Crystal, Symmetry, System, Functional, Remark, Result, measured
intermetallic Mg4Pd5Bi4, No. 160, "In dopant on a Mg site (InMg) (13-fold site), dopant: In, 6.25%", r²SCAN, -, density of states within about 0.4 eV of the Fermi level 0.335 states/eV per atom, -
intermetallic ScZr4Ni5Sn5, No. 160, -, GGA-PBEsol, -, density of states within about 0.4 eV of the Fermi level 0.561 states/eV per atom, -
intermetallic TaMnFeSn(1 1 0) slab, No. 216, 12.9 Å thick, GGA-PBEsol, -, largest spin moment on one atom 2.903 μB, -
Ca2ZnNAs, P4/mmm, "P substituting for As, 25% P", r²SCAN, -, lattice constant a 4.857 Å; lattice constant c 3.889 Å; mean distance from the doped site to its 12 nearest neighbours 3.215 Å; change in volume per atom -0.761 %, -
SrAl2Se4, Cccm, "In substituting for Al, 1 in 16", M08-SO, -, calculated widest gap near the Fermi level 5.394 eV; calculated gap between filled and empty levels 5.394 eV, -
ZrTe3 (zirconium telluride), No. 11, "2D form, 2-layer stack", HSE06+D3(BJ), -, density of states within about 0.2 eV of the Fermi level 0.214 states/eV per atom, -
Ca2Cu4ZnGe3, P-4m2, -, r²SCAN+rVV10, -, density of states within about 0.4 eV of the Fermi level 0.382 states/eV per atom, -
intermetallic RbKSn2Bi2, No. 156, "neutral Bi self-interstitial (Bi_i), 24-atom supercell, referenced to the pure elements", BLYP, -, formation energy 1.48 eV, -
LiBaAs (lithium barium arsenide), No. 187, "Sr dopant on a Ba site (SrBa), site fraction 1/8", GGA-PBEsol, -, substitution energy 0.09 eV, -
SrCaZnAs2, Cmc21, "(110) surface, 8.2 Å film", GGA-PBEsol, -, surface energy 0.99 J/m², -
Zr3PTe14, No. 8, middle dopant–dopant configuration, PET-OMAD-S+D3(BJ) (machine-learned potential), "doubtful: the cells may differ in a second way, such as a distortion that only some of them made, so their differences needn't come from the stated change", interaction energy of the pair (negative for attraction) -0.107 eV, -
AgAuB2O4, No. 5, -, r²SCAN+D3(BJ), doubtful: the cell and its end members may not have kept one structure, energy of mixing from AgBO2 and AuBO2 in the C2/c structure -18.18 meV/atom, -
K3B6O10Cl, No. 160, "neutral vacancy on the K sublattice (VK), 60 atoms per supercell", r²SCAN, doubtful, net spin moment of the cell 0.037 μB; largest spin moment on one atom 0.171 μB, -
Ba4Ti3O10 (barium titanium oxide), No. 42, "S dopant on an O site (SO) (site 2 of 4), site fraction 1/20", DD-RSH-CAM, -, calculated widest gap near the Fermi level 4.181 eV; calculated gap between filled and empty levels 4.181 eV, -
Ca2BiAs (calcium bismuth arsenide), No. 123, "Sn dopant on a Bi site (SnBi), site fraction 1/8", GGA-PBEsol, -, density of states within about 0.4 eV of the Fermi level 0.406 states/eV per atom, -
intermetallic Fe3PdPtNi2, No. 2, -, MACE-MPA-0 (machine-learned potential), -, transverse speed of sound in a polycrystal 2.491 km/s; elastic Debye temperature 354.2 K, -
intermetallic Nb2IrAl3(10-10) slab, No. 194, 4.5 Å thick, r²SCAN, -, surface energy 2.09 J/m², -
Pd2SeS3, P21, -, r²SCAN, -, shortest distance between two atoms 2.098 Å, -
intermetallic MnZnGa2, No. 123, -, GGA-PBEsol, -, lattice constant a 3.861 Å; lattice constant c 3.724 Å, -
Y2Co3AlGe4 (yttrium cobalt aluminum germanide), No. 115, "In dopant on an Al site (InAl), site fraction 1/4", optB88-vdW, doubtful, net spin moment of the cell 1.787 μB, -
LiO2Cl, No. 138, -, rev-vdW-DF2, -, volume 14.0 Å³ per atom, "volume 14.35 Å³/atom (293 K, diffraction)"
Mg3Y3PdCuGa, No. 143, "neutral N interstitial (N_i), 27-atom supercell, referenced to the pure elements", MACE-MPA-0 (machine-learned potential), -, formation energy -1.65 eV, -
KBiO2 (potassium bismuth oxide), No. 15, "(1 0 0) slab, 12.8 Å thick", mTASK, -, ionization potential 4.83 eV, -
BiSb3SeTe5, Cm, "sheet, 1 layer", HSE06@PBE, doubtful, electron affinity 4.05 eV, -
intermetallic EuCdPb(11-20) slab, No. 186, 5.0 Å thick, HSEsol, -, ionization potential 3.66 eV, -
Cu2MnSiS4, No. 121, "neutral vacancy on the Si sublattice (VSi), 32 atoms per supercell", GGA-PBEsol, -, calculated gap between filled and empty levels 0.000 eV, -
BaAuAgGe2, I-4m2, "neutral Au interstitial, 25-atom cell", r²SCAN+SOC, -, density of states within about 0.4 eV of the Fermi level 0.343 states/eV per atom, -
HfAs (hafnium arsenide), No. 63, "(0 1 0) slab, 9.7 Å thick", HSE, -, work function 4.45 eV, -
MgPtO3 (magnesium platinum oxide), No. 161, -, MACE-MPA-0 (machine-learned potential), -, formation energy -1.53 eV per atom, -
MgTi2C, P63/mmc, "(10-10) surface, 13.3 Å film", PET-OMAD-S (machine-learned potential), -, surface energy 2.09 J/m², -
YbPt2B (ytterbium platinum boride), No. 180, -, r²SCAN+SOC, -, density of states within about 0.4 eV of the Fermi level 2.724 states/eV per atom, -
HfAgZn, P-62m, "neutral Ag vacancy (next to 2 Ag, 6 Hf and 3 Zn), 27-atom cell, from the pure elements", HSE, doubtful: it includes the strain energy of another functional's geometry, formation energy 1.35 eV, -